Simulation summary

Q: What does GFN1-xTB (tight binding) give for fluorite-type CoSi2 [Fm-3m]?
A: The bulk modulus is 174 GPa.
Experimentally, CoSi2 (Fm-3m) has a bulk modulus of 158 GPa (298 K, 660 A film on Si(100), from fitted C11 and C12, Brillouin scattering).

Q: What does GGA-PBEsol give for the Rh-Co-Pt compound RhCoPt2 [C2/m] (uniaxially strained by -2% along [001])?
A: The volume is 13.6 Å³/atom.

Q: What does TPSS give for InAlSb2 [P-4m2] (-0.75% biaxial strain in the (001) plane)?
A: The volume is 32.4 Å³/atom.

Q: What does GGA-PBE give for NiAs-type RhTe?
A: The volume is 20.6 Å³/atom.
Experimentally, it has a volume of 19.51 Å³/atom (diffraction).

Q: What does GGA-PBE give for ordered Si0.5Ge2.5P4 [Pm]?
A: The density is 3.256 g/cm³, the mean distance to the nearest neighbour is 2.329 Å, the lattice constant a is 9.881 Å, the lattice constant b is 3.801 Å, the lattice constant c is 9.947 Å and the β of the conventional cell is 119.3 °.

Q: What does GGA-PBE give for BaSrHf2O6 [P4/mmm] (remark: doubtful)?
A: The hole mass (harmonic mean over directions) is 1.272 m_e.

Task: estimate the GGA-PBEsol result for AgCu3As4S4 [Pm] (-3% biaxial strain in the (001) plane).
Answer: lattice constant a 5.329 Å, lattice constant b 3.680 Å, lattice constant c 11.75 Å, density 5.236 g/cm³, mean distance to the nearest neighbour 2.266 Å and shortest distance from Cu to its first shell of neighbours 2.230 Å

Q: What does MACE-MPA-0 (machine-learned potential) give for rock-salt BN?
A: The energy relative to the wurtzite structure is 1730 meV/atom.

Q: What does MS2 give for TiMoS5 (titanium molybdenum sulfide) [Pm]?
A: The density of states within about 0.2 eV of the Fermi level is 0.545 states/eV per atom.

Q: What does LDA give for HfSi2O6 [C222]?
A: The volume is 16.8 Å³/atom.

Task: estimate the GGA-PBEsol result for Pb2ZrTiO6 [P4mm].
Answer: formation energy -2.44 eV/atom

Task: estimate the GW (G₀W₀@PBE) result for rhombohedral KNbO3.
Answer: calculated smallest direct gap 4.349 eV

Q: What does r²SCAN give for CrO (chromium oxide) [P42/mmc] (+0.8% (001) biaxial strain)?
A: The mean electron effective mass is 0.97 m_e.

Q: What does rigid-ion Morse (force field) give for Ba2SrTi3O9 (barium strontium titanium oxide) [Cmmm] (at 12 GPa)?
A: The volume is 11.8 Å³/atom.

Task: estimate the HSE03 result for Ga2AlN3 (gallium aluminum nitride) [P63mc].
Answer: calculated band gap 3.81 eV
In the lab, Ga2AlN3 (alloy, P63mc) shows a band gap of 4.09 eV (film, photoluminescence peak).

Task: estimate the SevenNet-l3i5 (machine-learned potential) result for Pb2HfTiO6 [R3m].
Answer: volume 13.7 Å³/atom

Task: estimate the PBE+D3(BJ) result for InSb3S6 [R3m].
Answer: hole mass (harmonic mean over directions) 0.708 m_e

Task: estimate the r²SCAN result for zinc-blende AlP [F-43m] (+1.5% uniaxial strain along [001], other dimensions held).
Answer: calculated smallest direct gap 3.763 eV
In the lab, unstrained AlP (zincblende, F-43m) shows a smallest direct gap of 3.62 eV (298 K).

Q: What does rSCAN give for CdHgSeTe [R3m]?
A: The calculated band gap is 0.00 eV.

Q: What does MEAM (force field) give for the Mn-Fe-Co-Ni compound MnFeCo2Ni4 [Pmm2] (+2.25% (001) biaxial strain)?
A: The volume is 11.5 Å³/atom.

Q: What does r²SCAN give for RuCuBC [Amm2] (in the CoCuBC lattice)?
A: The density of states within about 0.2 eV of the Fermi level is 0.335 states/eV per atom and the mean Fermi velocity is 4.184 10⁵ m/s.

Q: What does HSE give for c-ZrO2?
A: The calculated band gap is 4.96 eV.
In experiments on ZrO2 (Fm-3m), the band gap is 5.8 eV (cubic fluorite, indirect).

Q: What does GGA-PBE give for an ultrathin sheet of Cr2S2Se?
A: The density of states within about 0.2 eV of the Fermi level is 0.673 states/eV per atom and the largest spin moment on one atom is 2.988 μB.

Task: estimate the PET-MAD-S 1.6+D3(BJ) (machine-learned potential) result for InGaAlSb3 (indium gallium aluminum antimonide) [P3m1].
Answer: bulk modulus 48 GPa

Task: estimate the r²SCAN result for Co2Ni2VSi3 [Pm].
Answer: density of states within about 0.2 eV of the Fermi level 0.445 states/eV per atom

Q: What does PET-OMat-S+D3(BJ) (machine-learned potential) give for 2H-WSe2 (remark: without LO-TO splitting)?
A: The highest zone-center phonon frequency is 305 cm-1.
In the lab, it shows a highest zone-centre phonon of 310 cm⁻¹ (resonant Raman scattering).

Task: estimate the WC result for rhombohedral BiFeO3 [R3c] (remark: not the ground state; doubtful: it includes the strain energy of another functional's geometry).
Answer: formation energy -1.17 eV/atom

Task: estimate the GLLB-SC result for NaTaO3 (sodium tantalum oxide) [R-3] (remark: doubtful).
Answer: hole mass (harmonic mean over directions) 3.220 m_e

Q: What does GGA-PBEsol give for Cu2S (copper sulfide) [Pn-3m]?
A: The density is 4.559 g/cm³, the mean distance to the nearest neighbour is 2.111 Å, the lattice constant a is 4.876 Å and the mean distance from the S site to its 4 nearest neighbours is 2.111 Å.
When Cu2S (chalcocite, orthorhombic) is measured, the density is 5.6 g/cm³.

Q: What does MACE-MPA-0 (machine-learned potential) give for In2GeSiO7 [Cm]?
A: The bulk modulus is 129 GPa.

Q: What does LDA give for ordered CaZr0.5Ti0.5O2S [I4mm]?
A: The formation energy is -3.07 eV/atom.

Q: What does SCAN give for NaFeO2 (sodium iron oxide) [C2/m] (+0.5% (100) biaxial strain)?
A: The largest spin moment on one atom is 4.087 μB.
Experiment gives unstrained NaFeO2 (β, Pna21) an ordered moment of 4.2 μB (for Fe, 290 K).